Q: What does HSE06 give for rhombohedral MoZn$_{2}$ (R$\bar{3}$m)?
A: The E$_{f}$ is 0.16 eV per atom.

Task: estimate the rSCAN result for cubic AuNiIn (F$\bar{4}$3m).
Answer: cell volume per atom 19.3 A^3/atom

Q: What does r2SCAN give for rhombohedral CdGaSbS (R3m)?
A: The E$_{f}$ is -0.50 eV per atom.

Q: What does LDA give for tetragonal ScRhCu$_{2}$ (I4/mmm)?
A: The E$_{f}$ is -0.47 eV per atom.

Task: estimate the sX-LDA result for tetragonal LaBiO$_{2}$Te (I4mm).
Answer: calculated band gap E$_{g}$ 1.22 eV

Q: What does MACE-MPA-0 (machine-learned potential) give for monoclinic Ca$_{2}$HfVSb$_{4}$ (P2/m)?
A: The Hill-averaged shear modulus G$_{H}$ is 22.60 GPa, the Young's modulus (Voigt–Reuss–Hill average) is 58.52 GPa, the VRH Poisson's ratio is 0.295, the polycrystalline longitudinal sound velocity is 3.569 km s⁻¹, the v$_{t}$ (polycrystal) is 1.925 km s⁻¹ and the Debye temperature Θ$_{D}$ from the average sound velocity is 212.9 K.

Q: What does r²SCAN+D3(BJ) give for monoclinic In$_{2}$Ga$_{2}$S$_{3}$Se (Cm) (+2% biaxial strain in the (100) plane)?
A: The lowest zone-centre optic mode frequency (negative when imaginary) is 53.91 cm⁻¹.

Q: What does PET-OMat-S (machine-learned potential) give for Al5P3As2 (R3m)?
A: The elastic modulus C$_{44}$ is 38.51 GPa, the VRH Poisson's ratio is 0.257, the estimated Vickers hardness (empirical correlation) is 6.616 GPa, the polycrystalline longitudinal sound velocity is 6.841 km s⁻¹, the v$_{t}$ (polycrystal) is 3.912 km s⁻¹ and the Debye temperature Θ$_{D}$ from the average sound velocity is 462.5 K.

Task: estimate the r2SCAN result for tetragonal MgGaN (P4/nmm).
Answer: near-Fermi-level density of states (DOS, window half-width ≈ 0.4 eV) 0.067 states/eV per atom

Q: What does PBEsol give for GaAl3As3P (Pmm2)?
A: The E$_{f}$ is -0.43 eV per atom.

Q: What does r2SCAN give for orthorhombic TiMo$_{2}$ (Cmmm)?
A: The lowest zone-centre optic mode frequency (negative when imaginary) is 135.2 cm⁻¹.

Q: What does SOGGA11 give for tetragonal KLi$_{2}$VO$_{4}$ (I$\bar{4}$2m) (remark: doubtful: it relaxed to a cell whose proportions differ from the given one's by over 8%)?
A: The electron effective mass is 8.08 m₀.

Task: estimate the optB88-vdW result for tetragonal BaRhGa$_{3}$ (I4mm).
Answer: near-Fermi-level density of states (DOS, window half-width ≈ 0.2 eV) 0.609 states/eV per atom

Task: estimate the PBEsol result for Na3Ta2NbO9 (Cmmm) (remark: doubtful).
Answer: orientationally averaged effective hole mass (harmonic average) 1.611 m₀

Q: What does WC give for orthorhombic ZrGeO$_{4}$ (Cmmm)?
A: The cell volume per atom is 11.1 A^3/atom.
As measured, ZrGeO4 (I41/a) has a volume of 10.41 Å³/atom (diffraction).

Task: estimate the r2SCAN result for orthorhombic MgTlInSnS$_{4}$ (I222).
Answer: E$_{f}$ -0.74 eV per atom

Q: What does r2SCAN give for Ag3In2Ge (P6/mmm)?
A: The calculated density is 7.822 g/cm³, the average nearest-neighbor distance is 2.848 Å, the a-axis lattice constant is 5.629 Å, the c-axis length is 4.842 Å and the mean bond length between the Ag site and its 10 nearest neighbours is 2.855 Å.

Task: estimate the GW (G₀W₀@r²SCAN) result for monoclinic AsNO (Cc).
Answer: calculated min. direct gap 5.605 eV

Q: What does PET-OMat-S (machine-learned potential) give for tetragonal MgHg$_{2}$ZnTe$_{4}$ (P$\bar{4}$m2)?
A: The lowest zone-centre optic mode frequency (negative when imaginary) is 23.79 cm⁻¹.

Task: estimate the PET-OMat-S (machine-learned potential) result for LiYS2 (R3m) (remark: doubtful: the cell is unstable against strain in DFT).
Answer: elastic modulus C$_{11}$ 99.52 GPa, elastic modulus C$_{12}$ 28.14 GPa, elastic modulus C$_{13}$ 9.13 GPa, elastic modulus C$_{33}$ 85.80 GPa and elastic modulus C$_{44}$ -32.43 GPa

Task: estimate the PBEsol result for RbScGeBr6 (P312).
Answer: mean high-frequency relative permittivity 3.776, mean long-wavelength refractive index 1.943 and extraordinary minus ordinary refractive index -0.323

Task: estimate the r²SCAN+D3(BJ)-ATM result for trigonal GeGaSbS (P3m1).
Answer: cell volume per atom 26.0 A^3/atom

Task: estimate the r²SCAN+rVV10 result for MgZn3SeTe2S (Pm).
Answer: E$_{f}$ -0.77 eV per atom

Q: What does PET-OMAD-S (machine-learned potential) give for cubic NaAg$_{3}$ZrSe$_{4}$ (P$\bar{4}$3m) (remark: without LO-TO splitting)?
A: The highest phonon wavenumber at q = 0 (without LO–TO splitting) is 272 cm⁻¹.